Simulation summary

## hexagonal WSeTe (space group No. 186), ε<sub>biax</sub> = -2.25% in the (0001) plane
SevenNet-0+D3(BJ) (machine-learned potential) results
strain energy: 12.48 meV atom⁻¹
avg. in-plane stress (+ = tension): -4.074 GPa

## tetragonal Gd<sub>2</sub>AuSn<sub>4</sub> (space group No. 115), uniaxial [100] strain of -2.4%
PBEsol results
net magnetization: 2.01 μB/atom

## monoclinic CaLaPd<sub>4</sub>Ge<sub>4</sub> (space group No. 12), +3% strain along the [010] axis, no transverse cell relaxation
PBEsol results
calculated energy gap: 0.00 eV

## monoclinic AgIn (space group No. 12), ε<sub>biax</sub> = -1.5% in the (001) plane
PBEsol results
calculated energy gap: 0.00 eV

## Ta2Nb3N5 (space group P-6m2), -1.2% biaxial strain in the (0001) plane
SevenNet-l3i5 (machine-learned potential) results
average volume per atom: 10.8 Å3/atom

## AlSb (space group F-43m)
BLYP results
calculated minimum direct band gap: 0.865 eV
expt.: smallest direct gap 2.22 eV (300 K)

## monoclinic SiO<sub>2</sub> (space group No. 5), ε<sub>biax</sub> = +1.5% in the (001) plane
PBE results
average volume per atom: 17.8 Å3/atom
expt.: unstrained SiO2 (P3221): volume 12.55 Å³/atom (diffraction)

## bcc Nb
optB88-vdW results
average volume per atom: 18.1 Å3/atom
expt.: volume 18.07 Å³/atom (diffraction)

## CeB3C3 (space group R3m)
PET-OMat-S (machine-learned potential) results
formation energy: -0.14 eV atom⁻¹

## monoclinic MnNbF<sub>7</sub> (space group No. 11)
r2SCAN results
net magnetization: 0.56 μB/atom

## Ga2Al3P5 (space group R3m)
BLYP results
average volume per atom: 22.1 Å3/atom

## trigonal ordered In<sub>0.125</sub>Ga<sub>0.875</sub>Se (space group No. 156), applied [1-100]–[0001] shear of +1.2%
r²SCAN+rVV10 results
conduction-band effective mass: 0.14 m_0

## tetragonal LuTaO<sub>4</sub> (space group No. 115)
MACE-MPA-0 (machine-learned potential) results
remark: without LO-TO splitting
highest Γ-point phonon frequency: 657 cm-1

## BiGe2SbS5, sheet, +1.5% biaxial strain in its plane
PBE results
strain energy: 3.459 meV atom⁻¹
average in-plane stress (tensile positive): 2.419 N/m

## SnSe<sub>2</sub>, two-dimensional (2D) nanosheet, ε<sub>biax</sub> = +1.5% in plane
PBEsol results
calculated minimum direct band gap: 1.118 eV

## tetragonal ordered Mg<sub>0.5</sub>Zn<sub>0.5</sub>O (space group No. 123), -4.5% strain along the [100] axis, no transverse cell relaxation
PBEsol results
wavenumber of the lowest-lying optical phonon at the Brillouin zone centre (negative if imaginary): 185.7 cm-1
mean high-frequency relative permittivity: 4.163